K2AuAs (Cmcm) by HSE06 hybrid DFT → theoretical band-gap energy 1.53 eV
KSb (P21/c) by r2SCAN+rVV10 → coherence fraction κC/(κP + κC) at 300 K in vdW-corrected r2SCAN 15 %, r2SCAN+vdW average phonon linewidth-to-frequency ratio at 300 K 3.7 %, κ-weighted median phonon MFP (r2SCAN, BTE, 300 K) 17.4 nm, isotopically pure average lattice thermal conductivity at 300 K (r2SCAN, BTE) 0.76 W/m·K, four-phonon scattering rate of heat-carrying phonons normalized to their total rate at 300 K (Boltzmann equation, r2SCAN functional) 7 %, r2SCAN-BTE phonon thermal conductivity at 300 K, maximised over all directions 0.99 W/m·K
SrSnN2 (R-3m) by r2SCAN meta-GGA → ΔHf -0.41 eV per atom
SrPbO3 (Pm-3m) by r2SCAN meta-GGA → volume per atom 15.1 A^3/atom [measured: SrPbO3 (Pnma): volume = 14.54 Å³/atom (diffraction)]
Mo2V2O11 (C2/m) by r2SCAN+rVV10 → ΔHf -2.25 eV per atom
AlNaSiS4 (I222) by r2SCAN meta-GGA → total magnetic moment per atom 0.00 μ_B/atom
Cs3SbSe3 (P213) by DFT (PBEsol) → volume per atom 41.7 A^3/atom [measured: volume = 42.44 Å³/atom (diffraction)]
TlTe (Pm-3m) by r2SCAN+rVV10 → volume per atom 30.4 A^3/atom [measured: TlTe (I4/mcm): volume = 32.37 Å³/atom (diffraction)]